First-principles data

DFT-PBEsol gives anti-K2NiF4-type Ca₄Bi₂O (+3% uniaxial strain along [001]) (remark: doubtful) a one-third of the trace of the high-frequency dielectric tensor of 11.83 and a zero-frequency electronic refractive index (directional average) of 3.439. DFT-PBE gives ordered In₀.₅Al₀.₅N [No. 160] (remark: doubtful) a one-third of the trace of the high-frequency dielectric tensor of 6.803 and a zero-frequency electronic refractive index (directional average) of 2.608. DFT (LDA) gives S4 Sn1 Ti1 [No. 82] (+3% uniaxial strain along [001]) (remark: doubtful) a one-third of the trace of the high-frequency dielectric tensor of 8.391. DFT-r2SCAN predicts that ZrO2 [P42/nmc] has a one-third of the trace of the high-frequency dielectric tensor of 5.104. In the lab, it shows an electronic permittivity of 4.9 (tetragonal, average over directions). DFT-PBE predicts that rock-salt BaTe [No. 225] has a one-third of the trace of the high-frequency dielectric tensor of 5.981, a zero-frequency electronic refractive index (directional average) of 2.446 and an extraordinary minus ordinary refractive index of 0.000. In experiments on it, the electronic permittivity is 5.66 (rock-salt) and the refractive index is 2.52 (at 535 nm). DFT-PBEsol predicts that As1 Mg1 Na1 [No. 129] (remark: doubtful) has a one-third of the trace of the high-frequency dielectric tensor of 8.236. DFT-PBEsol predicts that 4H-ZnSe [No. 186] (+1.2% biaxial strain in the (0001) plane) (remark: doubtful) has a one-third of the trace of the high-frequency dielectric tensor of 7.416 and a zero-frequency electronic refractive index (directional average) of 2.723. As measured, unstrained ZnSe (F-43m) has an electronic permittivity of 5.7 and a refractive index of 2.41 (mid-infrared). DFT-PBE gives CsPbCl3 [R3m] (remark: doubtful) a one-third of the trace of the high-frequency dielectric tensor of 4.050 and a zero-frequency electronic refractive index (directional average) of 2.012. DFT-PBE predicts that corundum-type In₂O₃ [No. 167] (+2% biaxial strain in the (0001) plane) (remark: doubtful) has a one-third of the trace of the high-frequency dielectric tensor of 5.613 and a zero-frequency electronic refractive index (directional average) of 2.369. As measured, unstrained In2O3 (Ia-3) has an electronic permittivity of 4.5. As measured, unstrained In2O3 (cubic, Tl2O3 type, Ia-3) has a refractive index of 2.08 (at 589.3 nm). DFT-r2SCAN gives Al1 Ga2 N3 [No. 186] a one-third of the trace of the high-frequency dielectric tensor of 5.066, a zero-frequency electronic refractive index (directional average) of 2.251 and an extraordinary minus ordinary refractive index of 0.031. DFT-PBEsol predicts that 6H-SiC [P63mc] has a one-third of the trace of the high-frequency dielectric tensor of 7.232, a zero-frequency electronic refractive index (directional average) of 2.689 and an extraordinary minus ordinary refractive index of 0.048. In experiments on SiC (P63mc), the electronic permittivity is 6.7 (6H, 300 K), the refractive index is 2.6 (6H, visible range) and the size of the birefringence is 0.043 (6-layer polytype, at 589 nm, Thibault's sodium-light value). DFT-PBE predicts that ordered Mg₀.₂₅Zn₀.₇₅O [No. 121] (remark: doubtful) has a one-third of the trace of the high-frequency dielectric tensor of 4.340 and a zero-frequency electronic refractive index (directional average) of 2.083. DFT-PBEsol gives Ti2Si3C5 [P3m1] (remark: doubtful) a one-third of the trace of the high-frequency dielectric tensor of 11.77 and a zero-frequency electronic refractive index (directional average) of 3.431. DFT-r2SCAN predicts that ordered PbS₀.₂₅Se₀.₇₅ [No. 187] has a one-third of the trace of the high-frequency dielectric tensor of 9.516 and a zero-frequency electronic refractive index (directional average) of 3.085. DFT-PBE predicts that Ga1 N1 (-0.5% biaxial strain in the (0001) plane) has a one-third of the trace of the high-frequency dielectric tensor of 5.733 and a zero-frequency electronic refractive index (directional average) of 2.394. As measured, unstrained Ga1 N1 (P63mc) has an electronic permittivity of 5.35. As measured, unstrained Ga1 N1 (hexagonal, P63mc) has a refractive index of 2.4.